WC run on (11-20)-oriented trigonal Ti3VC2P2 surface (P3m1, #156), 6.2 Å thick film finished: vacuum work function = 4.0 eV
rev-vdW-DF2 run on trigonal Co2AlSi2 (P-3m1, #164), Ag_Co, 1 out of 12 finished: average DOS within approximately ±0.4 eV of the Fermi level = 0.274 states/eV per atom
r²SCAN run on orthorhombic Al2B3As3Sb2 (Imm2, #44) finished: a-axis length = 3.707 Å, lattice parameter b = 3.756 Å, lattice parameter c = 27.54 Å, density ρ = 4.804 g/cm^3, average nearest-neighbor distance = 2.246 Å, separation of the closest pair of atoms = 2.175 Å
r2SCAN+rVV10+SOC run on Sc4RhInGa2 (R-3m), (11-20) surface, 11.8 Å film finished: vacuum work function = 4.0 eV
HISS+SOC run on PbVO3Cl (Pnma), (001) surface, 3.6 Å film finished: theoretical smallest direct gap = 3.908 eV; vs measured: bulk PbVO3Cl (Pnma): band gap = 2.25 eV (powder, diffuse reflectance)
SOGGA run on tetragonal Hf5Te4 (I4/m, #87) finished: theoretical electronic band gap = 0.0 eV
MACE-MPA-0 (machine-learned potential) run on Ta4WMo5 (P4/mmm), (110) surface, 4.5 Å film finished: surface energy per unit area = 2.6 J m⁻²
r²SCAN run on (100)-oriented monoclinic Ba2Mg6In surface (C2/m, #12), 15.9 Å thick film (remark: doubtful) finished: average DOS within approximately ±0.2 eV of the Fermi level = 0.557 states/eV per atom
r²SCAN run on (100)-oriented orthorhombic ScZr2Co surface (Pnma, #62), 9.2 Å thick film finished: vacuum work function = 3.5 eV
HSE06 run on (110)-oriented monoclinic Mn2Ni4Zn3 surface (C2/m, #12), 9.9 Å thick film finished: average DOS within approximately ±0.2 eV of the Fermi level = 0.292 states/eV per atom, near-EF spin polarization = -16.53 %, largest atomic spin magnetic moment = 4.260 μB
rVV10 run on hexagonal Y3RhAgPdGa3 (P-6, #174) (remark: doubtful: it includes the strain energy of another functional's geometry) finished: mixing enthalpy with respect to P-62m Y3RhPd2Ga3 and P-62m Y3RhAg2Ga3 = -2.222 meV per atom
r²SCAN run on NaCl-type plutonium monophosphide, S_P, 1 out of 16 (remark: doubtful: the cell isn't fully relaxed) finished: substitutional energy = -2.5 eV
HSE06 run on triclinic SnSi6CGe6 (P1, #1) finished: average DOS within approximately ±0.4 eV of the Fermi level = 0.052 states/eV per atom
r²SCAN run on rocksalt lead selenide, Ni_Pb, 1 out of 16 finished: substitutional energy = 1.8 eV
r²SCAN run on monoclinic Zr2VCo2Cu (C2/m, #12) finished: mean interatomic distance between cobalt and its 12 nearest neighbouring atoms = 2.701 Å, mean interatomic distance between copper and its 12 nearest neighbouring atoms = 2.710 Å
MACE-MPA-0 (machine-learned potential) run on MnIr3Al2 (P-3m1) finished: formation energy per atom = -0.7 eV per atom
rev-vdW-DF2 run on cubic Mn3Ir (Pm-3m, #221) (remark: doubtful: it includes the strain energy of another functional's geometry) finished: formation energy per atom = -0.1 eV per atom
r²SCAN run on monoclinic Cs3Cd3SCl5Br3 (Cm, #8), far configuration finished: closest separation of the S atom pair = 5.299 Å
LDA run on InClBr2 (P1), Se substituting for Cl (site 2 of 2), 1 in 8 (remark: doubtful: it includes the strain energy of another functional's geometry) finished: substitutional energy = 2.5 eV
evGW0@r2SCAN run on orthorhombic dicalcium aluminate (Ima2, #46) finished: theoretical maximum gap around the Fermi energy = 6.020 eV, theoretical HOMO-LUMO energy gap ΔEHL = 6.020 eV
HSE06 run on (100)-oriented orthorhombic Ca2Cu3O5 surface (Cmmm, #65), 5.8 Å thick film finished: theoretical electronic band gap = 0.0 eV
GGA-PBEsol run on (001)-oriented orthorhombic Hf3TiIn surface (Cmcm, #63), 6.5 Å thick film finished: average DOS within approximately ±0.2 eV of the Fermi level = 1.156 states/eV per atom
BLYP run on Rb2HgSnTe4 (I-42m) finished: theoretical maximum gap around the Fermi energy = 0.560 eV, theoretical HOMO-LUMO energy gap ΔEHL = 0.560 eV
GGA-PBEsol run on hexagonal Y3Ir2AgIn3 (P-62m, #189) finished: lowest optical phonon frequency at Γ (imaginary shown as negative) = 66.11 cm^-1